Calculated properties

Measurements on Pb7Bi4Se13 (C2/m) find a band gap of 0.29 eV (monoclinic). Calculations on monoclinic Pb7Bi4Se13 in C2/m with PBE0 yield a computed energy band gap of 1.6 eV. In the lab, LaN (Fm-3m) shows a Debye temperature of 300 K (B1, calorimetric, computed per mole of metal atoms, not per mole of all atoms, low-temperature specific heat). Calculations on B1 lanthanum mononitride with r2SCAN+D4 yield a longitudinal sound speed of 5.81 km/s, a transverse speed of sound of 3.27 km/s and a Debye temperature θ_D of 409 K. In the lab, AgGaSe2 (I-42d) shows a C33 of 70.7 GPa (inelastic neutron scattering), a C44 of 21.2 GPa (inelastic neutron scattering) and a C66 of 24.7 GPa (inelastic neutron scattering). With BEEF-vdW, we obtain for chalcopyrite silver selenogallate a C33 of 53.5 GPa, a C44 of 19.1 GPa and a C66 of 22.2 GPa. Experiment gives AlSb (F-43m) a C44 of 41.55 GPa (sphalerite, 300 K, ultrasonic wave propagation). With rev-vdW-DF2, we obtain for zinc-blende aluminium antimonide a C33 of 77.8 GPa, a C44 of 37.5 GPa and a C66 of 37.5 GPa. Calculations on monoclinic ZnB12O14(OH)10 in P2_1/c (structure relaxed with r2SCAN+rVV10) with GLLB-SC yield a computed smallest valence-to-conduction band separation at the same k-point of 9.72 eV. With RPBE, we obtain for cubic nickel diselenide (remark: in its own antiferromagnetic order) a net spin moment of 0.0 Bohr magnetons per atom. Experiment gives Bi2Te3 (R-3m) a smallest direct gap of 0.18 eV. Calculations on tellurobismuthite (dibismuth tritelluride) with PBE yield a computed smallest valence-to-conduction band separation at the same k-point of 0.58 eV. With LDA, we obtain for monoclinic K2EuGeSe5 in P2_1/c (remark: in its own antiferromagnetic order) a net spin moment of 0.0 Bohr magnetons per atom.